With PBE, we obtain for BiGaO3 (I4/mcm, tetragonal) a calculated direct gap E_g,dir of 1.524 eV. Calculations on ordered Sc0.5Ga0.5N (R-3m, rhombohedral) ((0001) plane strained biaxially by -1%) with LDA yield a calculated band-gap energy of 1.33 eV. With MEAM (force field), we obtain for CoMn2Ni (Pmmm, orthorhombic) (at a pressure of 12 GPa) an atomic volume of 10.9 Å³/atom. Calculations on IrPt3Si4 (Pm, monoclinic) ((001) plane strained biaxially by -2.25%) with PBE yield a DOS near E_F (about ±0.2 eV) of 0.241 states/eV per atom, a strain energy E_s of 15.91 meV per atom and a mean in-plane stress (negative in compression) of -7.712 GPa. With rVV10, we obtain for ReSbBr (P-6m2) a DOS near E_F (about ±0.2 eV) of 0.979 states/eV per atom, a degree of spin polarisation around E_F of 20.56 % and a highest spin magnetic moment among all atomic sites of 0.822 Bohr magnetons. Calculations on CaHf2O6Pb (P4/mmm, tetragonal) (at a pressure of 1.5 GPa) with PBE yield a calculated direct gap E_g,dir of 3.397 eV. With rev-vdW-DF2, we obtain for MgZnSSe (P3m1) a m_h* (harmonic average over directions) of 0.388 m0. Calculations on AlCoNiPt (P4mm, tetragonal) with PBE yield a D_calc of 11.18 g/cm³, a mean NN distance of 2.498 angstrom, an a of 2.797 angstrom and a mean distance d_avg of the 14 nearest atoms from the Pt site of 2.770 angstrom. With PBE+U, we obtain for BaO5Sr2V (I4/mcm, tetragonal) a total magnetic moment per atom of 0.00 μB per atom. Calculations on HfO6Se2 (P2_1/c, monoclinic) with PBE yield an atomic volume of 16.9 Å³/atom. With PBEsol, we obtain for LiMnO4Rh (Imma, orthorhombic) (uniaxially strained by -1% along [100]) a highest spin magnetic moment among all atomic sites of 2.439 Bohr magnetons, a strain energy E_s of 0.640 meV per atom and a σ_uniaxial (tensile > 0) of -1.913 GPa. Calculations on HfZrPtAl (F-43m) with PBE yield a DOS near E_F (about ±0.2 eV) of 1.608 states/eV per atom and an average v_F of 2.341 10⁵ m/s. With PBE, we obtain for HfN (hafnium nitride) (P6_3/mmc, hexagonal) (uniaxially strained by +1.2% along [0001]) (remark: doubtful) an average v_F of 5.001 10⁵ m/s. With GFN1-xTB (tight binding), we obtain for CN3Ti4 (Cmmm, orthorhombic) ((100) plane strained biaxially by +0.5%) an atomic volume of 9.4 Å³/atom. With PBEsol, we obtain for H3LiPb (Pm-3m, cubic) a formation energy from the elements of 0.15 eV atom⁻¹. Calculations on CoMnS2 (R-3m, rhombohedral) (uniaxially strained by -1% along [0001]) with PBEsol yield a total magnetic moment per atom of 1.11 μB per atom. Calculations on ordered Ga0.2Al0.8As (R3m, rhombohedral) ((0001) plane strained biaxially by +1.2%) with PBE yield an a of 4.106 angstrom, a c-axis length of 49.35 angstrom, a D_calc of 3.817 g/cm³, a mean NN distance of 2.486 angstrom, a minimum distance from As to its nearest neighbors of 2.480 angstrom and a longest As–neighbour distance in the first coordination sphere of 2.509 angstrom. With MACE-MPA-0 (machine-learned potential), we obtain for CuPt-ordered In2PAs (R3m) (+2% biaxial strain in the (0001) plane) a lowest zone-center optical phonon frequency (negative if imaginary) of 53.08 1/cm. Calculations on ilmenite-type NaNbO3 (R-3) with PBE yield a calculated direct gap E_g,dir of 4.159 eV. As measured, NaNbO3 (Pbcm) has a smallest direct gap of 4.45 eV (295 K, spectroscopic ellipsometry). With revTPSS, we obtain for Al7As4Sb3 (R3m, rhombohedral) a m_h* (harmonic average over directions) of 0.279 m0. With PBE, we obtain for AlIn2N3 (P-3m1, trigonal) an atomic volume of 11.5 Å³/atom. Calculations on AlIn5P6 (Pm, monoclinic) ((001) plane strained biaxially by -2%) with PBE yield a longest In–neighbour distance in the first coordination sphere of 2.582 angstrom and a strain component in the direction normal to (001) of 1.127 %. Calculations on Pb2V2O7 (lead pyrovanadate) (Fd-3m, cubic) with PBE yield a ν_VRH of 0.294, an aggregate compressional wave velocity V_P of 5.763 km s⁻¹, an isotropic aggregate V_S of 3.111 km s⁻¹ and a θ_D from elastic constants of 444.2 K. With PET-OMat-S (machine-learned potential), we obtain for C54-titanium disilicide (+2% strain along the [010] axis, no transverse cell relaxation) a strain energy E_s of 4.157 meV per atom and a σ_uniaxial (tensile > 0) of 4.646 GPa. Calculations on CrNiTe2 (R3m, rhombohedral) with PBE yield a total magnetic moment per atom of 0.71 μB per atom. Calculations on Ba2FeNbO6 (P4/mmm) (-1.5% biaxial strain in the (001) plane) with PBEsol (remark: not the ground state) yield an atomic volume of 12.9 Å³/atom. With PET-OMAD-S (machine-learned potential), we obtain for Al3N6Sc2Y (P3m1, trigonal) a C44 of 130.1 GPa, a ν_VRH of 0.223, an aggregate compressional wave velocity V_P of 9.305 km s⁻¹, an isotropic aggregate V_S of 5.558 km s⁻¹ and a θ_D from elastic constants of 844.1 K. With SevenNet-l3i5 (machine-learned potential), we obtain for ordered Ge0.5Si0.5O2 (C2, monoclinic) ((001) plane strained biaxially by +3%) a strain energy E_s of 6.058 meV per atom and a mean in-plane stress (negative in compression) of 1.962 GPa. With PBE, we obtain for Ir2MoO8W (Pmmm, orthorhombic) a formation energy from the elements of -1.35 eV atom⁻¹. Calculations on Cs2S5Sb2SeZn2 (Cm, monoclinic) with PBE+D3(BJ) yield a m_h* (harmonic average over directions) of 0.848 m0. With r2SCAN, we obtain for ordered Ge0.5Sn0.5O2 (P2_1/c, monoclinic) an atomic volume of 10.6 Å³/atom. With PBEsol, we obtain for YMnSe3 (P63/mmc) (remark: doubtful) a DOS near E_F (about ±0.2 eV) of 0.224 states/eV per atom and a degree of spin polarisation around E_F of 81.64 %.